First-principles data

ordered Zn0.5Hg0.5Br2, two-dimensional (2D) nanosheet
functional: PBE
VBM depth below vacuum: 6.96 eV

Si3C2 (space group Imm2), under 15 GPa pressure
functional: PBE
cell parameter a: 2.754 Å
b lattice parameter: 2.781 Å
cell parameter along the c axis: 28.72 Å
volumetric mass density: 3.270 g cm⁻³
average distance from each atom to its closest neighbor: 1.924 Å
shortest Si–X distance (X in the first shell): 1.791 Å

Na2V2O3S3 (space group R3), in the unit cell of Na2Ta2O3S3
functional: HSE06
maximum atom-resolved spin moment: 1.447 Bohr magnetons

ZrMoSi2 (zirconium molybdenum silicide) (space group R-3m)
functional: PBE
volumetric mass density: 5.781 g cm⁻³
average distance from each atom to its closest neighbor: 2.556 Å
cell parameter a: 3.686 Å
cell parameter along the c axis: 17.82 Å
⟨dNN⟩ (Mo site, 6-fold coordination): 2.514 Å

Ge5Si9 (space group R3m)
functional: PBE
cell parameter a: 3.932 Å
cell parameter along the c axis: 67.42 Å
volumetric mass density: 3.399 g cm⁻³
average distance from each atom to its closest neighbor: 2.395 Å

2H-WSe2 (space group P6_3/mmc), -1.2% uniaxial deformation along [0001]
functional: B3LYP
computed minimum direct band gap: 2.555 eV
experiment: unstrained WSe2 (2H, P63/mmc): smallest direct gap = 1.73 eV

NaLiCu2O4 (space group P-1), +0.5% biaxial strain in the (010) plane
functional: PBE
energy difference ΔE with respect to the unstrained lattice: 0.101 meV per atom
average in-plane normal stress (+ tensile, − compressive): 0.567 GPa

BN (space group P-6m2), under uniaxial strain of +3% in the [11-20] direction, other dimensions fixed
functional: GFN1-xTB (tight binding)
computed bandgap: 3.86 eV
experiment: unstrained BN (P-6m2): optical gap = 6.04 eV (deep-UV cryogenic micro-photoluminescence of the exciton)

HfTiV2O8 (hafnium titanium vanadium oxide) (space group C222), -1% biaxial strain parallel to (010)
functional: PBEsol
maximum first-shell bond length around hafnium: 2.116 Å
lattice strain perpendicular to the (010) planes: 1.594 %

NaMnWO4 (sodium manganese tungsten oxide) (space group P4_122)
functional: PBE+U
E_f: -2.10 eV/atom

Ga3Al3P5As (space group Pmm2), -0.5% uniaxial strain along [100]
functional: PBE
maximum first-shell bond length around aluminum: 2.463 Å
mean transverse strain ε_trans: 0.112 %

4H-SiC (space group P63mc), -0.5% uniaxial strain along [0001]
functional: r²SCAN
cell volume per atom: 10.3 Å3/atom
experiment: unstrained SiC (24-layer polytype, R3m): volume = 10.37 Å³/atom (diffraction)